Crystal & Symmetry & System & expt. & Method & Remark & Result \\
\hline
trigonal MgCdHgSe$_{3}$ & P3m1, No. 156 & - & - & PBEsol & - & ρ 5.727 g/cm^3; average nearest-neighbor distance 2.609 Å; length of lattice vector a 4.294 Å; unit cell dimension c 10.43 Å; avg. NN distance at the Se site (4 neighbors) 2.623 Å \\
hexagonal BiTeI & P6$_{3}$mc, No. 186 & - & BiTeI (P3m1): density = 6.91 g/cm³ & PBE+D3(BJ) & - & ρ 6.892 g/cm^3; average nearest-neighbor distance 3.119 Å; length of lattice vector a 4.335 Å; unit cell dimension c 13.72 Å; avg. NN distance at the I site (3 neighbors) 3.276 Å \\
TiSi2C3 & P3m1 & - & - & r2SCAN+rVV10 & - & ρ 3.651 g/cm^3; average nearest-neighbor distance 1.827 Å; length of lattice vector a 2.856 Å; unit cell dimension c 9.021 Å; first-shell ⟨d⟩ at the Ti site 2.118 Å \\
tetragonal HgSb$_{3}$ & I4/mmm, No. 139 & - & - & r2SCAN & - & ρ 8.783 g/cm^3; average nearest-neighbor distance 3.264 Å; length of lattice vector a 5.253 Å; unit cell dimension c 7.754 Å; avg. NN distance at the Sb site (14 neighbors) 3.480 Å \\
rock-salt CoO & Fm-3m & - & density = 6.45 g/cm³ (cubic, 298 K), a = 4.27 Å (fcc lattice) & r2SCAN & not the ground state & ρ 6.631 g/cm^3; average nearest-neighbor distance 2.109 Å; length of lattice vector a 4.218 Å; avg. NN distance at the Co site (6 neighbors) 2.109 Å \\
orthorhombic RuNbO$_{4}$ & Cmmm, No. 65 & - & - & PBEsol & - & ρ 6.469 g/cm^3; average nearest-neighbor distance 1.997 Å; length of lattice vector a 6.499 Å; unit cell dimension b 6.597 Å; unit cell dimension c 3.089 Å; avg. NN distance at the Ru site (6 neighbors) 1.997 Å \\
trigonal TiVCrN$_{3}$ & P3m1, No. 156 & - & - & PBE & - & ρ 5.891 g/cm^3; average nearest-neighbor distance 2.068 Å; length of lattice vector a 2.969 Å; unit cell dimension c 7.122 Å; avg. NN distance at the Cr site (6 neighbors) 2.067 Å \\
trigonal InAlPBi & P3m1, No. 156 & - & - & PBE & - & ρ 5.424 g/cm^3; average nearest-neighbor distance 2.616 Å; length of lattice vector a 4.288 Å; unit cell dimension c 7.340 Å; avg. NN distance at the Bi site (4 neighbors) 2.828 Å \\
pyrochlore Gd$_{2}$Mo$_{2}$O$_{7}$ & - & -0.5% axial strain in the [001] direction & - & PBEsol & - & ρ 7.551 g/cm^3; average nearest-neighbor distance 2.075 Å; minimum first-shell coordination distance d$_{min}$ of Mo 2.018 Å; longest Mo bond length in the first coordination shell 2.019 Å; average Poisson strain 0.172 % \\
trigonal ordered Ge$_{0.125}$Si$_{0.875}$C & P3m1, No. 156 & - & - & PBEsol & - & ρ 3.598 g/cm^3; average nearest-neighbor distance 1.892 Å; length of lattice vector a 3.098 Å; unit cell dimension c 20.29 Å; avg. NN distance at the Ge site (4 neighbors) 1.940 Å \\
rhombohedral ordered W$_{0.5}$Mo$_{0.5}$C & R$\bar{3}$m, No. 166 & - & - & PBEsol & - & ρ 12.32 g/cm^3; average nearest-neighbor distance 2.167 Å; length of lattice vector a 3.074 Å; unit cell dimension c 15.01 Å; avg. NN distance at the W site (6 neighbors) 2.163 Å \\
rhombohedral ordered Cd$_{0.8}$Zn$_{0.2}$O & R$\bar{3}$m, No. 166 & - & - & PBEsol & - & ρ 8.000 g/cm^3; average nearest-neighbor distance 2.295 Å; length of lattice vector a 3.260 Å; unit cell dimension c 40.27 Å; avg. NN distance at the Cd site (6 neighbors) 2.343 Å \\
tetragonal ordered W$_{0.75}$Mo$_{0.25}$S$_{3}$ & P4, No. 75 & - & - & PBEsol & - & ρ 4.464 g/cm^3; average nearest-neighbor distance 2.185 Å; length of lattice vector a 5.782 Å; unit cell dimension c 11.48 Å; first-shell ⟨d⟩ at the S site 2.256 Å \\
HfSn2N4 & P21/m & at 5 GPa & - & PBEsol & - & ρ 7.448 g/cm^3; average nearest-neighbor distance 2.029 Å; avg. NN distance at the Hf site (4 neighbors) 2.050 Å \\
CsCl-type AuLi & Pm-3m & - & - & PBE & - & ρ 11.08 g/cm^3; average nearest-neighbor distance 2.708 Å; length of lattice vector a 3.127 Å; avg. NN distance at the Li site (8 neighbors) 2.708 Å \\
monoclinic Ta$_{3}$IrO$_{8}$ & P2/m, No. 10 & - & - & PBE & - & ρ 10.05 g/cm^3; average nearest-neighbor distance 2.001 Å; length of lattice vector a 4.843 Å; unit cell dimension b 3.045 Å; unit cell dimension c 9.671 Å; conventional unit cell angle β 90.46 ° \\
tetragonal AuCu$_{2}$AsSe$_{4}$ & P$\bar{4}$2m, No. 111 & - & - & PBE & - & ρ 6.267 g/cm^3; average nearest-neighbor distance 2.457 Å; length of lattice vector a 5.776 Å; unit cell dimension c 5.678 Å; avg. NN distance at the Se site (4 neighbors) 2.489 Å \\
TaNb7P8 & P2/m & - & - & PBEsol & - & ρ 7.047 g/cm^3; average nearest-neighbor distance 2.461 Å; length of lattice vector a 6.180 Å; unit cell dimension b 3.551 Å; unit cell dimension c 11.74 Å; conventional unit cell angle β 99.20 ° \\
corundum-type In$_{2}$S$_{3}$ & - & - & a = 6.561, c = 17.57 Å (diffraction); In2S3 (I41/amd): density = 4.63 g/cm³ & PBE & - & ρ 4.722 g/cm^3; average nearest-neighbor distance 2.592 Å; length of lattice vector a 6.662 Å; unit cell dimension c 17.88 Å; avg. NN distance at the In site (6 neighbors) 2.663 Å \\
ζ-Ta$_{4}$C$_{3}$ & - & - & a = 3.116, c = 30 Å (laitakarite type) & PBEsol & - & ρ 14.84 g/cm^3; average nearest-neighbor distance 2.183 Å; length of lattice vector a 3.111 Å; unit cell dimension c 30.44 Å; first-shell ⟨d⟩ at the Ta site 2.199 Å \\
rhombohedral ordered Hf$_{0.2}$Zr$_{0.8}$S$_{2}$ & R$\bar{3}$m, No. 166 & - & - & r2SCAN & - & ρ 4.877 g/cm^3; average nearest-neighbor distance 2.562 Å; length of lattice vector a 4.706 Å; unit cell dimension c 46.02 Å; avg. NN distance at the S site (4 neighbors) 2.713 Å \\
Co2Pt2VGe & P-6m2 & - & - & PBEsol & doubtful & ρ 13.09 g/cm^3; average nearest-neighbor distance 2.424 Å; length of lattice vector a 4.205 Å; unit cell dimension c 5.233 Å; avg. NN distance at the V site (11 neighbors) 2.617 Å \\
orthorhombic Li$_{2}$TeO$_{3}$ & Cmm2, No. 35 & - & - & r2SCAN+D3(BJ) & - & ρ 3.694 g/cm^3; average nearest-neighbor distance 1.896 Å; length of lattice vector a 4.105 Å; unit cell dimension b 10.09 Å; unit cell dimension c 4.112 Å; first-shell ⟨d⟩ at the Li site 1.889 Å \\
trigonal Mo$_{3}$TaS$_{6}$Se$_{2}$ & P3m1, No. 156 & - & - & PBE+D3(BJ) & - & ρ 6.218 g/cm^3; average nearest-neighbor distance 2.439 Å; length of lattice vector a 3.220 Å; unit cell dimension c 24.36 Å; avg. NN distance at the Ta site (6 neighbors) 2.450 Å \\